Simulation summary

| Crystal | Symmetry | Case | observed | Functional | Remark | Result |
|---|---|---|---|---|---|---|
| TiNbC2 | P4/mmm | neutral Nb vacancy, 32-atom cell, from the pure elements | - | PBEsol | - | defect formation energy 6.96 eV |
| NiCu(11-20) surface | P-6m2 | 7.4 Å film | - | optB88-vdW | - | density of states within about 0.2 eV of the Fermi level 0.915 states/eV per atom |
| ordered Na2S0.5Se0.5(101) surface | P4/mmm | 7.7 Å film | - | PBE+D3(BJ) | - | electron affinity 1.75 eV |
| Si3C(110) surface | Imm2 | 12.9 Å film | - | PBEsol | - | density of states within about 0.2 eV of the Fermi level 0.156 states/eV per atom |
| hexagonal diamond silicon(0001) surface | - | 15.8 Å film, hydrogen-capped | - | HSE06@PBE | - | ionization energy 4.81 eV |
| K4ZnPAs | R3m | neutral Zn vacancy, 28-atom cell | - | r2SCAN | - | mean outward shift of the defect site's first shell of neighbours -0.974 Å; largest shift of a host atom 1.673 Å |
| Al3GaN4 | Pm-3m | - | Al0.75Ga0.25N (alloy, wurtzite, P63mc): band gap 5.25 eV (film, 300 K, deep-UV photoluminescence) | WC | - | calculated band gap 1.77 eV |
| K2Sb4S7 | C2/c | Va_S⁰ (site 1 of 4), 26-atom cell, from the pure elements | - | r2SCAN+D4 | doubtful: it includes the strain energy of another functional's geometry | defect formation energy 1.80 eV |
| ordered PdTe0.5Se1.5 | P2_1 | Va_Se⁰ (site 2 of 3), 24-atom cell | - | SCAN | - | calculated widest gap near the Fermi level 0.413 eV; calculated gap between filled and empty levels 0.413 eV |
| austenite (iron) | - | (001) surface, 5.2 Å film | Fe (γ, Fm-3m): mean surface energy 2.1 J/m² (polycrystal) | MEAM (force field) | not the ground state | surface energy 2.36 J/m2 |
| Co3PdSi4 | R3 | Pd_Si⁰ (next to 6 Co, 1 Pd and 6 Si), 32-atom cell | - | PBEsol | - | mean outward shift of the defect site's first shell of neighbours 0.044 Å; largest shift of a host atom 0.204 Å |
| tetragonal BaPbO3 | I4/mcm | (100) surface, 12.0 Å film | - | PBEsol | - | ionization energy 6.03 eV |
| face-centered cubic gold(001) surface | - | 4.2 Å film | - | PBE | - | density of states within about 0.2 eV of the Fermi level 0.330 states/eV per atom |
| CoPd2NiGe4 | Pm | - | - | LDA (VWN) | - | density of states within about 0.4 eV of the Fermi level 0.333 states/eV per atom |
| Al4Co3Ru | Im-3m | - | - | PET-MAD-S 1.6 (machine-learned potential) | - | shear modulus (Hill average) 140.5 GPa; Young's modulus (Hill average) 337.9 GPa; energy of mixing from AlRu and AlCo in the Pm-3m structure -22.2 meV/atom; Poisson's ratio (Hill average) 0.202; longitudinal speed of sound in a polycrystal 7.472 km/s; transverse speed of sound in a polycrystal 4.566 km/s |
| CaMg2Bi2 | P-3m1 | (11-20) surface, 7.2 Å film | - | HSE06 | - | ionization energy 4.49 eV |